Calculated properties

1. Be3N2 (P63/mmc): HSE computed Eg^dir 6.17 eV [experimental value: Be3N2 (Ia-3): band gap 3.8 eV (film, ellipsometry)]
2. BeCu2GeTe4(101) slab (I-4): r2SCAN+rVV10 specific surface energy 0.6 J/m^2
3. CsO6TaW(211) slab (Imma): r²SCAN specific surface energy 1.0 J/m^2
4. rock salt magnesium monosulfide (Fm-3m): r2SCAN+rVV10 density 2.68 g/cm^3, E_coh 4.15 eV atom⁻¹ [experimental value: density 2.66 g/cm³ (calculated from X-ray cell), cohesive energy 739 kJ/mol (heats of formation)]
5. Ge8HgMg15N32Si8 (P1): r2SCANh computed band-gap energy 3.5 eV
6. C16CrTa8Zr7 (P-1): r²SCAN net magnetic moment μ 0.0 μB per atom
7. S4Se4V5 (C2/m): r2SCAN+rVV10 maximum local magnetic moment 1.82 μ_B, magnetisation μ0M 0.44 T, energy advantage of parallel spin alignment over the best alternative arrangement 5 meV per magnetic atom
8. triiron aluminide (Fm-3m): r²SCAN ΔHf -0.1 eV atom⁻¹ [experimental value: formation enthalpy -78 kJ/mol (assessed experimental data)]
9. Mg2HgS3 (Cmc21): r²SCAN modulus of rigidity 19 GPa, Young's modulus E 50 GPa
10. C4O3Zr8 (R-3m): r²SCAN modulus of rigidity 118 GPa, Young's modulus E 294 GPa
11. LuInO3 (P63cm): derived from HSE06, and from the study of doping limits (r2SCAN, against HSE06's band edges) Fermi energy range ΔEF between the two doping limits 3.44 eV
12. Sr8Ca15YSb16 (Cm): HSEsol average volume per atom 35 Å3/atom
13. Al2CeGa2 (I4/mmm): r²SCAN ΔHf -0.5 eV atom⁻¹
14. HgMgSe2(001) slab (P-4m2): r2SCAN+rVV10 IP 6.1 eV
15. Gd2Mo2O7 (I4_1/a): r2SCAN+U net magnetic moment μ 1.6 μB per atom [experimental value: Gd2Mo2O7 (cubic pyrochlore, Fd-3m): saturation moment per atom 1.436 μB (powder, 2.5 K, magnetisation)]
16. Ag2GeHgSe3Te (Cm): r2SCAN+rVV10 net magnetic moment μ 0.0 μB per atom